ZnP2 [P41212]
functional: HSE06@PBE
calculated band gap: 2.12 eV
lab value: band gap 2.14 eV (300 K, indirect absorption edge)

MgGeP2 [I-42d]
functional: PBEsol+D3
formation energy from the elements: -0.29 eV/atom

3R-tungsten disulphide, nanosheet, 5 layers
functional: vdW-DF-cx
remark: doubtful
VBM depth below vacuum: 5.09 eV
lab value: WS2 (R3m): ionisation energy 5.74 eV (film, 1 layer)

Ni4Pd8Pt3Co [R3m]
functional: MACE-MPA-0 (machine-learned potential)
V/N: 14.2 Å^3/atom

ZnMg2O3 [Immm]
functional: SevenNet-l3i5 (machine-learned potential)
formation energy from the elements: -2.24 eV/atom

SnBa(100) slab [Cmcm], 8.1 Å film
functional: MS2
N(E) within ~0.2 eV of E_F: 1.089 states/eV per atom

SnPb4S5(010) slab [Immm], 11.6 Å film
functional: DFT (LDA)
surface energy per unit area: 0.28 J/m^2

CuPt-ordered GaInSb2
functional: DFT-PBE
B_0: 39 GPa

Z phase (CrNbN), neutral H interstitial defect, 24-atom cell
functional: DFT (LDA)
N(E) within ~0.4 eV of E_F: 0.413 states/eV per atom

ZnPbO2 [P4mm], nanosheet, 3 layers
functional: DFT-r2SCAN
remark: doubtful
electron affinity: 3.48 eV

TaScN2O [Cmmm]
functional: MACE-MPA-0+D3(BJ) (machine-learned potential)
formation energy from the elements: -1.98 eV/atom

Sb2Te3 [Pnma], sheet, 2 layers
functional: PBE+D3(BJ)
VBM depth below vacuum: 4.59 eV